At the PBEsol level, Co₂Hf₃Si₄ (110) [C2/m, #12] (d_slab = 10.7 Å) shows a work function φ of 3.92 eV.
According to BEEF-vdW, a gallium atom occupying a zinc lattice site (Ga(Zn)) (site 2 of 3) in CsCdZn₃As₃ [Pmm2, #25] (1 out of 12) (remark: doubtful) has an energy of substitution of 0.19 eV.
According to HSEsol, ordered Cd₀.₈Hg₀.₂Se (112̄0) [R3m, #160] (d_slab = 6.5 Å) has an IP of 6.11 eV.
At the PBEsol level, Ru₃B (110) [Cmcm, #63] (d_slab = 5.3 Å) shows a DOS within ~0.2 eV of EF of 1.088 states/eV per atom.
At the PET-MAD-S 1.6 (machine-learned potential) level, a palladium atom occupying a copper lattice site (Pd(Cu)) in orthorhombic SrCuO₂ (1 out of 8) shows an energy of substitution of 0.45 eV.
At the mBEEF level, Sn substituting for Ga (site 4 of 7) in Ga7P3As4 [Imm2] (1 in 14) (remark: doubtful: it includes the strain energy of another functional's geometry) shows an energy of substitution of 2.03 eV.
At the r²SCAN level, Li₂Ta₂Se₃S [P3m1, #156] shows an a-axis lattice constant of 3.459 Å and a c lattice constant of 13.45 Å.
At the PBEsol level, InSb₃Se₆ [P2₁/m, #11] shows an a-axis lattice constant of 9.392 Å, a unit cell dimension b of 3.985 Å, a c lattice constant of 14.37 Å, a ρ_calc of 5.902 g cm⁻³, a mean nearest-neighbour distance of 2.700 Å and a β (conventional cell) of 93.35 degrees.
At the HSE12s level, AuCoO₂ (112̄0) [R3̄m, #166] (d_slab = 10.0 Å) shows an EA of 3.65 eV.
According to r²SCAN, Ta₄Ru₃RhGa₂Al₂ [Imm2, #44] (remark: doubtful: the cell and its end members may not have kept one structure) has an energy of mixing ΔE_mix (reference states: Ta₂Rh₂GaAl and Ta₂Ru₂GaAl, both in space group P6̄m2) of -11.50 meV/atom.
At the r2SCAN+D3(BJ)-ATM level, a neutral indium interstitial (Inᵢ) in MgLa₂InN [P4/mmm, #123] (30-atom simulation cell, with respect to the elemental phases) shows an E_form of 2.33 eV.
According to MACE-MPA-0 (machine-learned potential), Ti₁₂CO₃N₂ [Cmm2, #35] has a ΔEf of -1.51 eV per atom.
According to r2SCAN+rVV10, a two-dimensional crystal of InSbGeTe₄ [R3m, #160] (layer number N = 1) (remark: doubtful) has an EA of 4.38 eV.
At the HISS level, BaLaAu₄ (112̄0) [P6/mmm, #191] (d_slab = 9.5 Å) shows a calculated band gap Eg of 0.00 eV.
According to HSE06, Co₃Rh₂NiAl₆ [Immm, #71] has a ΔEf of -0.75 eV per atom.
According to r2SCAN+rVV10, Sr₂Hg₄In₂BiSb [Cm, #8] (remark: doubtful: it includes the strain energy of another functional's geometry) has a ΔEf of -0.43 eV per atom.
According to MACE-MPA-0 (machine-learned potential), the (110) surface of pyrite PdN2 [Pa-3] (6.9 Å film) (remark: doubtful: a label or description may not fit the structure that was computed) has a surface energy σ of -1.31 J/m².
At the BEEF-vdW level, ZrPd₅Zn₄ (101) [P4/mmm, #123] (d_slab = 11.8 Å) (remark: doubtful) shows a DOS within ~0.2 eV of EF of 0.470 states/eV per atom.
According to PET-OMAD-S (machine-learned potential), Pt₂Cu₁₃ [P1̄, #2] has a modulus of rigidity (Hill average) of 49.18 GPa, an E_Hill of 134.0 GPa, a Poisson's ratio (Hill) of 0.362, a vL (polycrystal) of 4.484 km/s, a transverse elastic wave velocity in the polycrystal of 2.085 km/s and a Debye temperature (elastic) of 306.2 K.
According to PBEsol, a neutral platinum vacancy (V(Pt)) (11-fold site) in Pt₄Sn [C2/c, #15] (supercell of 30 atoms) has a DOS within ~0.4 eV of EF of 0.632 states/eV per atom.
According to SevenNet-0 (machine-learned potential), FePt₄Pd₄ [I4/mmm, #139] has a bulk modulus of 166 GPa.
At the PBEsol level, La₃Co₂Ge₄ (010) [C2/m, #12] (d_slab = 4.2 Å) shows a work function φ of 3.02 eV.
According to DD-PBE0, a neutral Ba vacancy in BaTi5O11 [P21/c] (68-atom cell) (remark: doubtful: a hybrid seldom loses a moment, so this one has probably kept a false state from its start) has a calculated largest Eg near the Fermi energy of 2.147 eV, a calculated HOMO-LUMO gap of 1.802 eV, a total spin moment per cell of 0.000 μ_B and a maximum local spin moment of 0.677 μ_B.
According to r2SCAN+SOC, RhCu8 [I4/mmm] (remark: doubtful: it includes the strain energy of another functional's geometry) has a ΔEf of 0.01 eV per atom.
According to HISS, LuSeO₃F (010) [P2₁/m, #11] (d_slab = 10.3 Å) has an IP of 8.13 eV.
At the vdW-DF2 level, La2SeSO2 [Cmc21] (remark: doubtful: it includes the strain energy of another functional's geometry) shows an energy of mixing ΔE_mix (reference states: LaSO and LaSeO, both in space group Cmce) of 5.516 meV/atom.
According to r²SCAN, HfCrFeAl [F4̄3m, #216] has a calculated largest Eg near the Fermi energy of 0.918 eV and a calculated HOMO-LUMO gap of 0.918 eV.
At the mBEEF level, a neutral strontium vacancy (V(Sr)) in Sr₂IrInO₆ [C2/m, #12] (supercell of 30 atoms) shows a DOS within ~0.4 eV of EF of 0.404 states/eV per atom, a spin polarization P close to the Fermi level of -39.22 %, a total spin moment per cell of 5.878 μ_B and a maximum local spin moment of 1.349 μ_B.
According to r2SCAN+SOC, Zr₂TaMoC₄ (112̄0) [R3m, #160] (d_slab = 4.8 Å) (remark: doubtful: it includes the strain energy of another functional's geometry) has a surface energy σ of 3.22 J/m².
At the HSE06 level, the (010) surface of Y2NiGe6 [Amm2] (5.9 Å film) shows a calculated band gap Eg of 0.00 eV.
According to MACE-MPA-0 (machine-learned potential), SrMg4 [I4/m] has an atomic volume of 28.0 Å³ per atom. Experimentally, SrMg4 (P63/mmc) has a volume of 30.15 Å³/atom (diffraction).
At the PBEsol level, GaSO₃H [P1̄, #2] shows a ΔEf of -1.12 eV per atom.